First-principles data

W6Ag (space group Fmmm), under biaxial strain of +0.8% in the (100) plane | PET-OMAD-S (machine-learned potential) | average volume per atom 15.9 Å³ per atom
RbGd2CuS4 (space group Cmcm) | PBE+U | average volume per atom 24.4 Å³ per atom [lab value: volume 23.69 Å³/atom (153 K, diffraction)]
Sn4S2TeSe (space group Pm), under biaxial strain of +1.2% in the (001) plane | rVV10 | average volume per atom 29.5 Å³ per atom
In3Ga2AlN6 (space group P3m1) | GFN1-xTB (tight binding) | average volume per atom 14.9 Å³ per atom
MgZn3O4 (space group Cm), +0.5% uniaxial strain parallel to [001] | SevenNet-l3i5 (machine-learned potential) | average volume per atom 12.4 Å³ per atom
ScGaAl2O6 (space group Cm) | PBEsol | average volume per atom 9.9 Å³ per atom
CdSnO3 (space group C2/m), under biaxial strain of +2.4% in the (100) plane | PBEsol | average volume per atom 14.2 Å³ per atom
TiMoCN (space group Cm) | PBEsol | average volume per atom 10.6 Å³ per atom